Task: estimate the HSE result for As substituting for Ge in α-ThSi2-type LaGe2 in I41/amd (1 in 20).
Answer: density of states N(E) averaged over approximately EF ± 0.4 eV 0.362 states/eV per atom

Task: estimate the MS1 result for Ca2SnTe3 in P-3m1.
Answer: electron band mass 0.25 m_0

Task: estimate the HSE result for an As_{Sn} center in Cr3Si-type Mo3Sn (12.5% As doping).
Answer: density of states N(E) averaged over approximately EF ± 0.4 eV 0.443 states/eV per atom

Q: What does LDA give for the (110) surface of Ta2WC3 in I4/mmm (8.8 Å film) (remark: doubtful: it includes the strain energy of another functional's geometry)?
A: The surface energy is 1.84 J/m².

When Cs2AgFeCl6 (Fm-3m) is measured, the ordered moment is 3.5 μB (for Fe, 1.5 K, neutron powder diffraction).
Task: estimate the EV93 result for cubic Cs2AgFeCl6 (remark: not the ground state).
Answer: largest local spin magnetic moment μ_spin 3.907 μB

Task: estimate the r²SCAN result for Fr2AgAuCl6 in I4/mmm, No. 139.
Answer: cell volume per atom 30.5 Å³ per atom

Q: What does BLYP give for the TaTi2O6 (001) surface in P42/mnm, No. 136 (8.9 Å thin film) (remark: doubtful: it includes the strain energy of another functional's geometry)?
A: The surface energy is 0.92 J/m².

Q: What does HSE give for Li6TaNb4VCo6Al6 in P1, No. 1?
A: The enthalpy of formation is -0.06 eV atom⁻¹.

Task: estimate the GGA-PBEsol result for Na substituting for Ag in φ-AgIn2 in I4/mcm (25% Na).
Answer: density of states N(E) averaged over approximately EF ± 0.4 eV 0.386 states/eV per atom

Q: What does GGA-PBEsol give for Ba2In5Al3 in P-4m2?
A: The density of states N(E) averaged over approximately EF ± 0.4 eV is 0.297 states/eV per atom.

Task: estimate the SevenNet-0 (machine-learned potential) result for a V_{Rb}⁰ center (site 2 of 2) in ordered Rb0.8K0.2H in R-3m, No. 166 (40-atom supercell, referenced to the pure elements).
Answer: ΔEf 1.27 eV

Q: What does optPBE-vdW give for the (100) surface of PtPd4Cu4 in I4/mmm (8.0 Å film)?
A: The density of states N(E) averaged over approximately EF ± 0.2 eV is 1.123 states/eV per atom.

Task: estimate the GGA-PBEsol result for a Li_{i}⁰ center in Sn4Ge3 in P1, No. 1 (28-atom supercell, Ge-rich conditions).
Answer: ΔEf -0.43 eV

Q: What does LDA give for the Ra2PdO3 (100) surface in Immm, No. 71 (7.9 Å thin film)?
A: The calculated band-gap energy is 0.00 eV.

Q: What does LDA give for the Ni2B (001) surface in Pnma, No. 62 (12.5 Å thin film) (remark: doubtful: it includes the strain energy of another functional's geometry)?
A: The surface energy is 2.62 J/m².

Experimentally, LaScO3 (Pnma) has a band gap of 6.0 eV (onset of optical conductivity).
Q: What does MS2 give for orthorhombic LaScO3 in Pnma?
A: The calculated largest gap near EF is 4.461 eV and the calculated energy separation between the highest filled and lowest empty states is 4.461 eV.

Task: estimate the GGA-PBEsol result for Al substituting for Cd (site 4 of 4) in MgCd2S3 in P3m1 (1 in 12) (remark: doubtful).
Answer: substitution energy E_sub 0.00 eV

Task: estimate the r²SCAN result for an Y_{Mg} center in hexagonal MgB2 (1 in every 8 substituted).
Answer: unit-cell edge length a 3.095 Å, cell parameter along the c axis 3.592 Å, average distance from the impurity site to the 12 nearest atoms 2.579 Å and change in cell volume per atom 4.120 %

Task: estimate the HSE result for La3NdTe4Cl4 in I4mm.
Answer: calculated band-gap energy 1.06 eV

Q: What does r²SCAN+D3(BJ) give for the Ag5Cu4 (10-10) surface in P31m, No. 157 (4.1 Å thin film)?
A: The vacuum work function is 4.28 eV.

Q: What does r²SCAN give for a P_{C} center in Hf2PbC in P63/mmc, No. 194 (1 in every 8 substituted)?
A: The density of states N(E) averaged over approximately EF ± 0.4 eV is 0.381 states/eV per atom.

Task: estimate the LDA+U result for a (001)-oriented film of Y2Sb (t ≈ 8 Å, outermost Y atoms replaced with Sc).
Answer: density of states N(E) averaged over approximately EF ± 0.2 eV 1.029 states/eV per atom

Task: estimate the r²SCAN0 result for a S_{O} center in K5PtAuO2 in P4/mmm, No. 123 (25% S doping).
Answer: calculated energy separation between the highest filled and lowest empty states 1.844 eV

Q: What does r²SCAN give for a Si_{Ga} center (site 2 of 3) in In3Ga3PAs5 in Cm, No. 8 (1 in every 9 substituted) (remark: doubtful)?
A: The substitution energy E_sub is 1.31 eV.

Task: estimate the r²SCAN+SOC result for the SrCu2In5 (001) surface in C2/m, No. 12 (8.1 Å thin film).
Answer: vacuum work function 4.18 eV

In the lab, SiO2 (amorphous) shows an ionisation energy of 9.4 eV.
Q: What does r²SCAN give for the (001) surface of α-cristobalite SiO2 in P41212 (8.8 Å film)?
A: The ionization potential (IP) is 8.33 eV.

Task: estimate the HSE result for the Zn2Cr3O8 (100) surface in C2/m, No. 12 (9.5 Å thin film).
Answer: magnetization M 0.46 μB per atom

Task: estimate the GGA-PBEsol result for FeNi3B2 in C2, No. 5.
Answer: unit-cell edge length a 6.490 Å, cell length b 4.935 Å and cell parameter along the c axis 6.500 Å

Task: estimate the r²SCAN result for the Zr5Se4 (001) surface in I4/m, No. 87 (5.4 Å thin film).
Answer: vacuum work function 3.36 eV

Task: estimate the r²SCAN+D3(BJ) result for a Cl_{S} center (next to 3 Sn) in Sn3GeS4Se4 in P2/m, No. 10 (1 in every 8 substituted).
Answer: unit-cell edge length a 6.156 Å, cell length b 3.711 Å, cell parameter along the c axis 12.78 Å, average distance from the impurity site to the 3 nearest atoms 2.780 Å and change in cell volume per atom 1.439 %

Q: What does HSEsol give for the CaHg2 (11-20) surface in P6/mmm, No. 191 (7.3 Å thin film) (remark: doubtful: it includes the strain energy of another functional's geometry)?
A: The surface energy is 0.87 J/m².

Task: estimate the MACE-MPA-0 (machine-learned potential) result for Cs4Pd2TeSe3 in Pm, No. 6.
Answer: incompressibility 24 GPa